When mercury selenide (space group I4) (ISPIN = 1) is calculated with r2SCAN meta-GGA, the volume is 39 Å³/atom. Experiment gives HgSe (F-43m) a volume of 28.07 Å³/atom (diffraction).

When LiCaCoO₆H₆ (space group P3̄1c) is calculated with r2SCAN+rVV10, the volume is 8 Å³/atom.

When SnICl (space group Pnma) is calculated with r2SCAN+rVV10, the volume is 32 Å³/atom.

We ran r2SCAN meta-GGA on Na4SiO4 (space group C2/c) and found that its volume is 13 Å³/atom. Measurements on Na4SiO4 (P-1) find a volume of 12.71 Å³/atom (diffraction).

When CrBe₂F₇ (space group R3̄m) is calculated with r2SCAN+U, the volume is 15 Å³/atom.

When Cs5Co2O7 (space group P-1) is calculated with r2SCAN+U, the volume is 23 Å³/atom.

We ran r2SCAN+rVV10 on FeCoTe₂ (space group P3̄m1) and found that its volume is 20 Å³/atom.

When Zr4Tc (space group I4/m) is calculated with DFT (PBE), the volume is 21 Å³/atom.

When LuIr4B4 (space group P42/nmc) is calculated with r2SCAN meta-GGA, the volume is 12 Å³/atom.

We ran r2SCAN+U on HfFeO₃ (space group Pnma) and found that its volume is 12 Å³/atom.

When AlBeMn₂ (space group P4/mmm) is calculated with r2SCAN meta-GGA, the volume is 12 Å³/atom.

When Mg₃OC₂N₄ (space group R3m) is calculated with r2SCAN meta-GGA, the volume is 11 Å³/atom.

We ran r2SCAN meta-GGA on Pt₂MnZnO₆ (space group Cmmm) and found that its volume is 11 Å³/atom.

When CrScTe₆ (space group R3̄) is calculated with r2SCAN meta-GGA, the volume is 32 Å³/atom.

When SrNi(CN)2 (space group R-3m) is calculated with r2SCAN meta-GGA, the volume is 20 Å³/atom.

When FeI2 (space group Ibam) is calculated with r2SCAN+rVV10, the volume is 36 Å³/atom.

We ran r2SCAN meta-GGA on Sn₂Rh₂Ba (space group I4/mmm) (ISPIN = 1) and found that its volume is 24 Å³/atom.

We ran r2SCAN+rVV10 on PdSiBr₇ (space group P1̄) and found that its volume is 31 Å³/atom.

When Ti₂Sc₂B₅C (space group R3̄m) is calculated with r2SCAN meta-GGA, the volume is 10 Å³/atom.

We ran r2SCAN meta-GGA on VNbSe₄ (space group P6̄m2) and found that its volume is 23 Å³/atom.

When U₃Sb₂N₂ (space group I4/mmm) is calculated with HSE06 hybrid DFT, the volume is 22 Å³/atom.

When NbLiN₂ (space group R3̄m) is calculated with r2SCAN meta-GGA, the volume is 10 Å³/atom.

When NbTi (space group Fd3̄m) (ISPIN = 1) is calculated with DFT (PBE), the volume is 18 Å³/atom.

We ran DFT (PBE) on IrWB (space group Pnma) and found that its volume is 12 Å³/atom.

When PdUSb (space group P6₃mc) is calculated with r2SCAN meta-GGA, the volume is 24 Å³/atom.

When Ba3Fe8Ge2As6 (space group Amm2) is calculated with DFT (PBE), the volume is 21 Å³/atom.

We ran r2SCAN+rVV10 on LaPbO₂Cl (space group Cmcm) and found that its volume is 20 Å³/atom.

We ran r2SCAN+U on MnCoNd₂O₆ (space group P2₁/m) and found that its volume is 12 Å³/atom.

We ran r2SCAN+rVV10 on N₂H₈Br₄ (space group Cmce) and found that its volume is 17 Å³/atom.

We ran DFT (PBE) on OsNi₂W₂Ta₃ (space group P4mm) and found that its volume is 15 Å³/atom.

When W3Fe2SiC3 (space group Amm2) is calculated with r2SCAN meta-GGA, the volume is 11 Å³/atom.

When Ag3SCl (space group R3) is calculated with r2SCAN meta-GGA, the volume is 22 Å³/atom.